* Sb (space group Pm-3m), at 6 GPa: PBEsol atomic volume 26.5 Å^3/atom; vs lab value: Sb (Pm-3m) at ambient pressure: volume = 31.55 Å³/atom (diffraction)
* Ni$_2$CoRuSi$_8$ (space group P4mm), +0.5% equibiaxial strain in (001): PBE atomic volume 13.7 Å^3/atom
* ZrW2N3 (space group I4/mmm): PET-OMat-S (machine-learned potential) atomic volume 10.9 Å^3/atom
* wurtzite HgS, -3.6% uniaxial deformation along [11-20]: Stillinger-Weber (force field) atomic volume 24.8 Å^3/atom; vs lab value: unstrained HgS (F-43m): volume = 25.05 Å³/atom (diffraction)
* In$_2$Ag$_2$IClBr$_2$ (space group P4mm): r2SCAN atomic volume 35.3 Å^3/atom
* NiCoGeSi (space group P2$_1$), +1% equibiaxial strain in (001): PBE atomic volume 12.1 Å^3/atom
* MoB (space group I41/amd), +3% uniaxial strain along [100]: PET-MAD-S 1.6 (machine-learned potential) atomic volume 10.4 Å^3/atom; vs lab value: unstrained MoB (I41/amd): volume = 10.23 Å³/atom (diffraction)
* Zn$_2$MgO$_3$ (space group C2/m), C2/m ordered phase, 50% dissimilar pairs: MACE-MPA-0 (machine-learned potential) atomic volume 10.0 Å^3/atom